Simulation summary

orthorhombic Mn3H2 (space group Cmcm); r²SCAN; magnetic moment: 0.50 μB/atom
tetragonal MgTiTe (space group I4/mmm); r2SCAN+rVV10; magnetic moment: 0.00 μB/atom
rhombohedral K2Cu3Ni2F15 (space group R-3m); r2SCAN+U; magnetic moment: 0.00 μB/atom
rhombohedral MgSiN2 (space group R-3m); r²SCAN; shear modulus: 207 GPa; Young's modulus: 484 GPa [lab value: MgSiN2 (Pna21): shear modulus 113 GPa (powder), Young's modulus 281 GPa (ceramic)]
W5Si3-type Cr5Si3; r²SCAN; shear modulus: 124 GPa; Young's modulus: 287 GPa
hexagonal Zn3As2 (space group P6_3/mmc); the learned potential PET-MAD, at its own relaxed structure and not DFT's; volume in a learned potential, at its own relaxed structure: 20.61 Å³ per atom; formation energy in a learned potential, at its own relaxed structures: -0.186 eV per atom; energy above rivals in a learned potential, at its own relaxed structures: 44 meV per atom [lab value: Zn3As2 (Pn-3m): volume 19.61 Å³/atom (diffraction); Zn3As2 (phase not stated): formation enthalpy -133.9 kJ/mol (298 K)]
tetragonal YAuF6 (space group P422); r²SCAN; volume: 14.6 Å³/atom
monoclinic V8MoGe (space group P2/m); r²SCAN (remark: the magnetic order is undecided); magnetic moment: 0.04 μB/atom